L12 trinickel silicide, +1.6% uniaxial deformation along [111], cell otherwise fixed by PBEsol -> average nearest-neighbor distance ⟨dNN⟩ 2.447 Å, minimum first-shell distance around Ni 2.447 Å, longest Ni bond length in the first coordination shell 2.474 Å
SrPd5 in P6/mmm by WC -> mean atomic volume 18.1 Å^3/atom [measured: volume 18.66 Å³/atom (diffraction)]
rutile germanium oxide by PBEsol -> second-order elastic constant C33 534.7 GPa, second-order elastic constant C44 141.1 GPa, Poisson's ratio νH in the Hill approximation 0.260, polycrystalline P-wave velocity 8.114 km s⁻¹, transverse acoustic velocity vT in polycrystalline form 4.625 km s⁻¹, Debye temperature (elastic) 724.2 K [measured: C33 599.4 GPa (rutile structure, 298 K), C44 161.5 GPa (rutile structure, 298 K), Poisson's ratio 0.26 (tetragonal), longitudinal speed of sound 8.56 km/s (rutile, 298 K), transverse speed of sound 4.902 km/s (rutile, 293 K, Hill average of single-crystal elastic constants, ultrasonic pulse), Debye temperature 870 K (tetragonal)]
Hf2ZrCN2 in P3m1 by PW91 -> mean density of states in a window of roughly ±0.2 eV centred on EF 0.272 states/eV per atom
chalcopyrite copper aluminum sulfide in I-42d by PBEsol -> ΔEf -0.84 eV/atom
AlSb in F-43m by LAK -> mean atomic volume 30.8 Å^3/atom [measured: volume 28.86 Å³/atom (diffraction)]
beta-cristobalite silicon dioxide in I-42d, -3% equibiaxial strain in (110) by HSE06@PBE -> calculated energy band gap 7.95 eV [measured: unstrained SiO2 (phase not stated): band gap 8.8 eV]
rutile MgF2 in P42/mnm, -2% uniaxial strain along [001] by PET-MAD-S 1.6 (machine-learned potential) -> energy difference ΔE with respect to the unstrained lattice 2.466 meV/atom, uniaxial stress σ (positive in tension) -3.655 GPa
defect chalcopyrite mercury gallium sulfide by WC -> calculated energy band gap 1.71 eV [measured: band gap 2.84 eV (300 K, same data interpreted as direct gap, unpolarized, optical measurements)]
cobalt monotelluride in P63/mmc by r2SCAN -> mean atomic volume 17.2 Å^3/atom
cubic SrF2 in Fm-3m, -2.4% biaxial strain in the (001) plane by LDA (remark: without LO-TO splitting) -> maximum zone-center phonon frequency (no LO-TO splitting) 330 cm-1 [measured: unstrained SrF2 (fluorite, Fm-3m): highest zone-centre phonon 383 cm⁻¹ (300 K)]
RuAgRh2 in P3m1 by vdW-DF2 -> mean atomic volume 16.4 Å^3/atom
alpha-LiMgP by B3LYP -> calculated energy band gap 2.87 eV [measured: band gap 2.43 eV (optical)]
ZrTiN in P4/nmm by PBEsol -> electron-phonon resistivity at 300 K 47.3 μΩ cm
K4HBr3 in Pm-3m by PBE (remark: doubtful: the cell and its end members may not have kept one structure) -> mixing enthalpy with respect to Fm-3m KBr and Fm-3m KH 39.34 meV/atom
zinc blende ZnS, -0.8% [111] uniaxial strain by PBEsol (remark: without LO-TO splitting) -> maximum zone-center phonon frequency (no LO-TO splitting) 285 cm-1 [measured: unstrained ZnS (F-43m): highest zone-centre phonon 277 cm⁻¹ (Raman scattering at room temperature)]